DFT results

* orthorhombic FePbBaO3 (Imm2), at 2.5 GPa: PBEsol lattice constant a 3.701 Å, lattice constant b 3.919 Å, lattice constant c 13.03 Å, density 7.880 g/cm³, mean distance to the nearest neighbour 2.103 Å, mean distance from the Fe site to its 4 nearest neighbours 1.904 Å
* cubic perovskite lead metastannate: GW (G0W0 from PBEsol) calculated smallest direct gap 3.192 eV [expt.: PbSnO3 (Fd-3m): band gap = 2.8 eV (powder, UV-vis diffuse reflectance)]
* trigonal selenium (Se) (P3121): PBE+D3(BJ) volume 24.3 Å³ per atom [expt.: volume = 26.10 Å³/atom (diffraction)]
* monoclinic LiPSe2 (Cc), +0.8% biaxial strain in the (100) plane: PBE hole mass (harmonic mean over directions) 0.629 m_e, energy relative to the unstrained cell 0.436 meV/atom, mean in-plane stress, positive in tension 0.440 GPa
* rhombohedral MoNb2V2C5 (R-3m): MACE-MPA-0 (machine-learned potential) bulk modulus 323 GPa
* cubic MnNiGeSn (F-43m): AM05 net moment 0.98 μB per atom
* trigonal NaCs2Cl3 (P-3m1): RPBE+D3 lowest optical phonon at the zone centre (negative if imaginary) 41.86 cm⁻¹
* trigonal SiSSe (P3m1), on the lattice of GeSSe: PBE0 calculated smallest direct gap 2.951 eV
* orthorhombic Pb3Si5 (Pmm2), -1% biaxial strain in the (001) plane: r2SCAN volume 26.6 Å³ per atom
* LiC (F-43m): PET-OMat-S (machine-learned potential) energy of formation 2.33 eV per atom [expt.: Li2C2 (orthorhombic, Immm): formation enthalpy = -14.2 kcal/mol]
* tungsten disulfide (WS2), isolated sheet, +0.8% uniaxial strain in its plane, at right angles to a shortest lattice vector: HSE06@PBE calculated band gap 2.29 eV
* monoclinic MnCo2Fe (C2/m): PBEsol mean distance from the Mn site to its 14 nearest neighbours 2.582 Å
* 3C-silicon carbide (F-43m), +1.5% uniaxial strain along [110]: PW91 hole mass (harmonic mean over directions) 0.499 m_e [expt.: unstrained SiC (3C, F-43m): hole mass = 0.45 m_e]
* HfZrN2 (P4/mmm), +2% uniaxial strain along [100]: LAK volume 12.2 Å³ per atom
* tetragonal BiAgO2 (P4mm): PBE (remark: doubtful: so small a gap may close between the k-points) calculated band gap 0.02 eV
* rhombohedral Cr2ScLaO6 (R3), at 5 GPa: LDA+U largest spin moment on one atom 2.811 μB
* L12 PtNi3: r2SCAN net moment 0.71 μB per atom [expt.: saturation moment per atom = 0.415 μB (Cu3Au type, 0 K, ordered state)]
* tetragonal AuPd6Fe (P4/mmm), +0.5% biaxial strain in the (110) plane: PBEsol net moment 0.59 μB per atom
* 4H-GeC (P63mc), started as P63mc (form 1): SevenNet-0 (machine-learned potential) volume 12.2 Å³ per atom
* Cd2SeTe (P3m1): PBEsol0 calculated smallest direct gap 1.665 eV
* tetragonal NiK2O2 (I4/mmm), -3.6% biaxial strain in the (001) plane: SevenNet-l3i5 (machine-learned potential) (remark: without LO-TO splitting) top optical phonon 825 cm⁻¹
* rhombohedral magnesium silicon nitride (MgSiN2) (R3m): PET-OMat-S (machine-learned potential) (remark: without LO-TO splitting) top optical phonon 1019 cm⁻¹ [expt.: MgSiN2 (wurtzite-derived orthorhombic, Pna21): highest zone-centre phonon = 1026 cm⁻¹ (powder, Raman)]
* Si5CGe4 (Imm2): PBEsol (remark: without LO-TO splitting) top optical phonon 724 cm⁻¹
* orthorhombic TiPbO2S (Pmm2), at 6 GPa: PBE volume 15.3 Å³ per atom